Task: estimate the OFR2 result for NbFe2In (space group Fm-3m) (+2% biaxial strain in the (110) plane, other dimensions held).
Answer: computed bandgap energy 0.00 eV

Task: estimate the r2SCAN+rVV10 result for TaV2MoO6 (space group R3) (remark: doubtful).
Answer: harmonic average of the effective mass of holes over crystal directions 3.757 m₀ and largest single-site spin moment (m_max) 2.083 μB

Q: What does HSE06+D3(BJ) give for YSc3S6 (space group Cm) (remark: doubtful)?
A: The m_e* is 0.52 m₀.

Experimentally, YCu (Pm-3m) has a formation enthalpy of -39 kJ/mol, or -0.2 eV/atom.
Task: estimate the DFT (LDA) result for YCu (space group P6_3/mmc) (remark: doubtful: it includes the strain energy of another functional's geometry).
Answer: E_form -0.06 eV atom⁻¹

Task: estimate the PET-OMAD-S (machine-learned potential) result for Mo3Ru5 (space group P-6m2).
Answer: atomic volume 14.1 A^3/atom

Q: What does DFT-PBEsol give for KMgZnBO3Cl2 (space group R3)?
A: The direction-averaged optical dielectric constant is 2.386, the n_∞ (orientational average) is 1.545 and the optical anisotropy Δn (n_e − n_o) is -0.018.

Task: estimate the HSE12s result for CaYS2 (space group P4/mmm).
Answer: computed bandgap energy 0.00 eV

Task: estimate the DFT (LDA) result for ZrPdAg (space group I4mm).
Answer: computed bandgap energy 0.00 eV

Q: What does B1WC give for ordered Mg0.5Cd0.5Te0.5S0.5 (space group Pm) (+5.4% shear, axes [001] and [010])?
A: The computed smallest valence-to-conduction band gap at the same k-point is 1.966 eV, the energy relative to the unstrained structure is 3.110 meV atom⁻¹ and the shear component of the stress tensor is 0.653 GPa.

Task: estimate the DFT-PBEsol result for LiAcPH (space group P4/nmm).
Answer: E_form -0.97 eV atom⁻¹

Task: estimate the RPA@r2SCAN result for RbH2I (space group Pmmn).
Answer: E_form -0.90 eV atom⁻¹

Task: estimate the hybrid DFT (HSE06) result for MgAg2GeSSe3 (space group Cm).
Answer: computed smallest valence-to-conduction band gap at the same k-point 1.324 eV and harmonic average of the effective mass of holes over crystal directions 0.410 m₀

Q: What does hybrid DFT (HSE06) give for LaSc2NC2 (space group P-3m1)?
A: The E_form is -0.37 eV atom⁻¹.

Q: What does rVV10 give for VWS4 (space group Amm2)?
A: The atomic volume is 18.4 A^3/atom.

Task: estimate the DFT (LDA) result for PdAu2Sn4 (space group R-3m) (+3% uniaxial deformation along [0001], cell otherwise fixed).
Answer: density of states N(E) averaged over approximately E_F ± 0.2 eV 0.425 states/eV per atom

Q: What does DFT (r2SCAN) give for BiInF4 (space group C2/c)?
A: The computed bandgap energy is 2.36 eV.

Q: What does DFT-PBEsol give for half-Heusler NaMgP?
A: The atomic volume is 21.0 A^3/atom.

Task: estimate the DFT (r2SCAN) result for Hf2Zr4Ga3O3 (space group P1).
Answer: average distance from Zr to its 3 nearest neighbors 2.334 Å

Task: estimate the DFT (r2SCAN) result for NH4I (space group Imm2) (remark: without LO-TO splitting).
Answer: maximum zone-center phonon frequency (no LO-TO splitting) 3433 cm^-1

Q: What does DFT (r2SCAN) give for CuNiGe3O8 (space group Cm)?
A: The highest zone-center phonon frequency of the computed cell is 747.0 cm^-1, the largest single-site spin moment (m_max) is 1.677 μB and the E_mix (ref. Ni2Ge3O8 and Cu2Ge3O8, both C2/m) is 1.217 meV atom⁻¹.

Q: What does vdW-DF3-opt1 give for YNiB2 (space group Amm2) (at the lattice parameters of YNiC2)?
A: The density of states N(E) averaged over approximately E_F ± 0.2 eV is 0.696 states/eV per atom and the average band velocity magnitude at E_F is 2.545 10⁵ m/s.

Q: What does DFT-PBEsol give for L12 Pd3Cu?
A: The direction-averaged Drude plasma frequency is 6.825 eV, the ρ × λ (directional average) is 5.865 10⁻¹⁶ Ω m², the VRH Poisson's ratio is 0.353, the longitudinal sound speed in the polycrystalline material is 4.939 km/s, the polycrystalline transverse sound velocity is 2.355 km/s and the Debye temperature from elastic constants is 328.6 K.

Q: What does DFT (r2SCAN) give for ordered In0.2Ga0.8As0.4Sb0.6 (space group Imm2) (-1% (001) biaxial strain)?
A: The energy relative to the unstrained structure is 1.637 meV atom⁻¹ and the average in-plane normal stress (+ tensile, − compressive) is -0.967 GPa.

Q: What does hybrid DFT (HSE06) give for Be2Si2P3Sb (space group C2) (on the lattice of Be2Si2P3As)?
A: The mean nearest-neighbour (NN) spacing is 2.171 Å and the average Sb-site bond length (4 nearest neighbors) is 2.403 Å.